First-principles data

CAM-B3LYP gives tetragonal CaGaAlS4 (space group P4/nbm) a theoretical E_g of 6.34 eV.
DFT-r2SCAN predicts that monoclinic ScO2 (space group C2/m) has a theoretical E_g of 3.93 eV.
DFT-r2SCAN gives rhombohedral BaSe (space group R3m) (remark: doubtful: two programs disagree under PBEsol) a theoretical E_g of 2.43 eV. When BaSe (Fm-3m) is measured, the band gap is 3.7 eV.
r²SCAN+D3(BJ)-ATM gives rhombohedral ZnSiSe3 (space group R-3) a theoretical E_g of 1.23 eV.
DFT (LDA) gives rhombohedral Sr2BiSbO6 (space group R-3) a theoretical E_g of 2.30 eV.
evGW0@PBEsol gives InGaSSe (space group C2/m) a theoretical E_g of 1.96 eV.
DFT-HSE06 predicts that monoclinic MgPbHg2S4 (space group Cm) has a theoretical E_g of 0.95 eV.
DFT-r2SCAN predicts that trigonal ReFeNi (space group P3m1) (remark: not the ground state) has a theoretical E_g of 0.00 eV.
DFT-HSE06 predicts that Ca2BN2Cl (space group R-3m) has a theoretical E_g of 4.12 eV. Measurements on Ca2BN2Cl (Pnma) find a band gap of 3.99 eV (powder, diffuse reflectance).
DFT-HSE06 gives tetragonal Pb2Ag2SeTeF2 (space group P4mm) a theoretical E_g of 1.69 eV.
HISS gives cubic La5AgS8 (space group F-43m) a theoretical E_g of 3.46 eV.
DFT-HSE06 gives tetragonal K2NaLuF6 (space group I4/m) a theoretical E_g of 8.60 eV.
AM05 gives rhombohedral GaAl4N2As3 (space group R3m) a theoretical E_g of 0.00 eV.
DFT-HSE06 gives tetragonal BeLiVO4 (space group I-4) a theoretical E_g of 5.29 eV.
HSE12s predicts that hexagonal Li6AsSb (space group P-6m2) has a theoretical E_g of 0.84 eV.
DFT-r2SCAN gives trigonal W2V4C5Si (space group P3m1) a theoretical E_g of 0.00 eV.
DFT-PBEsol gives La4N2S3 (space group C2/c) (+3% uniaxial strain along [010], other dimensions held) a theoretical E_g of 1.67 eV.
HSEsol predicts that Cd2SSe (space group R3m) (+3% biaxial strain in the (0001) plane, other dimensions held) has a theoretical E_g of 1.39 eV.
rVV10 gives orthorhombic CoTeI (space group Pmmn) (at a pressure of 1 GPa) a theoretical E_g of 0.00 eV.
DFT-HSE06 predicts that monoclinic InAl2GaAs2Sb2 (space group Pm) ((010) biaxial strain, ε_∥ = +1.5%, ε_⊥ = 0) has a theoretical E_g of 0.60 eV.
DFT-HSE06 gives trigonal LaAlSi2 (space group P-3m1) a theoretical E_g of 0.00 eV.
PBE0 gives tetragonal InGaSb2 (space group P-4m2) a theoretical E_g of 0.90 eV. Experimentally, Ga0.5In0.5Sb (alloy, F-43m) has a band gap of 0.43 eV.
DFT-HSE06 gives rhombohedral BaPbSe2 (space group R-3m) a theoretical E_g of 2.27 eV.
GW (G0W0@HSE06) predicts that trigonal ScAl2F9 (space group P-3m1) has a theoretical E_g of 12.63 eV.